First-principles data

orthorhombic SiSe2 [Ibam]; MACE-MPA-0+D3(BJ) (machine-learned potential); cell volume per atom 29 Å³ per atom [measured: volume 28.25 Å³/atom (diffraction)]
Zn2Au8ScHf [P-1, #2]; PET-OMat-S (machine-learned potential); bulk modulus B0 120 GPa